First-principles data

LDA predicts that Ca2SeH2 (I4/mmm) has an energy of formation of -1.3 eV/atom.

HSE12 predicts that Hf3 O8 Pb1 (Immm, orthorhombic) (-3% biaxial strain in the (001) plane, other dimensions held) has a calculated smallest direct gap of 4.085 eV.

PET-OMat-S (machine-learned potential) gives Al1 In1 Zr4 (P-6m2, hexagonal) an energy of formation of -0.3 eV/atom.

PBEsol predicts that Ga4Al2NSb5 (P3m1) has a density of states within about 0.4 eV of the Fermi level of 0.149 states/eV per atom.

r²SCAN gives Pd4 S1 (P-421c, tetragonal) (-1% uniaxial strain along [110]) a volume of 15 Å³/atom.

HSE06 gives Al1 Mo1 Ta1 Ti3 (I4/mmm, tetragonal) a density of states within about 0.4 eV of the Fermi level of 0.951 states/eV per atom.

GFN1-xTB (tight binding) predicts that Ag1 Ir7 (P4/mmm, tetragonal) (-1.5% biaxial strain in the (110) plane) has a volume of 15 Å³/atom.

PET-OMAD-S (machine-learned potential) gives Ge5 Si1 Sn4 (R3m, rhombohedral) (at 1 GPa) a volume of 26 Å³/atom.

GLLB-SC predicts that Ba1 Pb1 Te2 (R3m, rhombohedral) has a hole mass (harmonic mean over directions) of 1.234 m_e.

Experimentally, GeO2 (P42/mnm) has a volume of 9.26 Å³/atom (diffraction). HISS predicts that α-PbO2-type GeO2 (Pbcn) has a volume of 9 Å³/atom.

HSE03 predicts that S1 Se3 Sr4 (P4/mmm, tetragonal) has a volume of 30 Å³/atom.

MACE-MPA-0 (machine-learned potential) predicts that Au1 C2 S1 Ti4 (P-6m2, hexagonal) has an elastic constant C44 of 46.62 GPa, a Poisson's ratio (Hill average) of 0.295, a longitudinal speed of sound in a polycrystal of 5.726 km/s, a transverse speed of sound in a polycrystal of 3.085 km/s and an elastic Debye temperature of 432.6 K.

In the lab, unstrained Mg2 Si1 (Fm-3m) shows a volume of 21.22 Å³/atom (diffraction). PBEsol gives Mg2 Si1 (Fm-3m, cubic) (-1% biaxial strain in the (001) plane) a volume of 21 Å³/atom.

HSE06 predicts that CdMnCr4Se8 (F-43m) (on the lattice of MgMnCr4Se8) has a net moment of 1.2 μB/atom.

r²SCAN predicts that Cd1 Cu2 I4 (I-42m, tetragonal) has a mean electron mass of 0.26 m_e.

HSE06 predicts that CuBTeSe (Cc) has a mean electron mass of 0.39 m_e.